| Compound | Symmetry | Method | Remark | Result | measured |
|---|---|---|---|---|---|
| GaHfCl5 | C2/c, No. 15 | DFT-HSE06 | - | calculated least direct gap 3.70 eV; calculated band gap with spin-orbit coupling 3.50 eV; calculated least direct gap with spin-orbit coupling 3.63 eV | - |
| C12H18O2S | P-1, No. 2 | r²SCAN+rVV10 | - | calculated least direct gap 4.24 eV | - |
| CsCu2Sc3Se6 | C2/m, No. 12 | DFT-HSE06 | - | calculated least direct gap 1.79 eV; calculated band gap with spin-orbit coupling 1.44 eV | - |
| AmTi2O6 | C2/m, No. 12 | DFT-HSE06 | - | calculated least direct gap 2.78 eV | - |
| CsCuF3 | I4/mcm | DFT-HSE06 | - | calculated least direct gap 4.91 eV | - |
| KSmPdO3 | C2/m | DFT-HSE06 | 4f levels left out | calculated least direct gap 2.67 eV | - |
| FeClF6 | P21 | DFT-HSE06 | - | calculated least direct gap 5.08 eV | - |
| Na2CuFeO4 | P2/m, No. 10 | DFT-HSE06 | - | calculated least direct gap 1.88 eV | - |
| NaFeTiS3 | P21/m, No. 11 | DFT-HSE06 | - | calculated least direct gap 0.94 eV | - |
| Ba2NiZrS5 | Cmc21, No. 36 | DFT-HSE06 | - | calculated least direct gap 1.35 eV | - |
| Cs2CuVS4 | Fddd | DFT-HSE06 | - | calculated least direct gap 2.64 eV; calculated band gap with spin-orbit coupling 2.29 eV | - |
| Rb2KNpF8 | I-4m2, No. 119 | DFT-HSE06 | - | calculated least direct gap 3.38 eV | - |
| MgFeF4 | Cmmm, No. 65 | DFT-HSE06 | - | calculated least direct gap 4.06 eV | - |
| Pa2O4Se | R-3m, No. 166 | DFT-HSE06 | - | calculated least direct gap 1.93 eV; calculated band gap with spin-orbit coupling 1.35 eV; calculated least direct gap with spin-orbit coupling 1.48 eV | - |
| Cu3WO6 | Pa-3 | DFT-HSE06 | - | calculated least direct gap 3.51 eV; calculated band gap with spin-orbit coupling 3.49 eV | - |
| Tl2DyBiSe4 | P2/m, No. 10 | r²SCAN+rVV10 | 4f levels left out | calculated least direct gap 1.39 eV | - |
| BiSeBr | P63mc | DFT-HSE06 | - | calculated least direct gap 1.88 eV; calculated band gap with spin-orbit coupling 0.97 eV; calculated least direct gap with spin-orbit coupling 0.98 eV | BiSeBr (Pnma): smallest direct gap 1.54 eV (film, room-temperature photoluminescence peak), optical gap 1.54 eV (light polarised E perpendicular to c) |
| RbBrF6 | R-3m, No. 166 | DFT-r2SCAN | - | calculated least direct gap 4.27 eV | - |
| C12H13N2O8V | P-1 | r²SCAN+rVV10 | - | calculated least direct gap 3.36 eV | - |
| NaYNiWO6 | P21, No. 4 | DFT-HSE06 | - | calculated least direct gap 4.41 eV; calculated band gap with spin-orbit coupling 4.26 eV | - |
| BaTbIO6 | P312, No. 149 | DFT-r2SCAN | 4f levels left out | calculated least direct gap 2.94 eV; calculated band gap with spin-orbit coupling 2.93 eV; calculated least direct gap with spin-orbit coupling 2.93 eV | - |
| Na5I4Br | I4/mmm, No. 139 | DFT-HSE06 | - | calculated least direct gap 4.77 eV; calculated band gap with spin-orbit coupling 4.41 eV; calculated least direct gap with spin-orbit coupling 4.41 eV | - |
| La2GaN3 | C2/c | GW (G₀W₀@r²SCAN) | - | calculated least direct gap 2.81 eV; quasiparticle weight at valence top 0.76; quasiparticle weight at conduction bottom 0.80; calculated band gap with spin-orbit coupling 2.61 eV; calculated least direct gap with spin-orbit coupling 2.80 eV | - |
| Lu2Ge2O7 | P-1, No. 2 | DFT-HSE06 | - | calculated least direct gap 5.42 eV; calculated band gap with spin-orbit coupling 5.30 eV | - |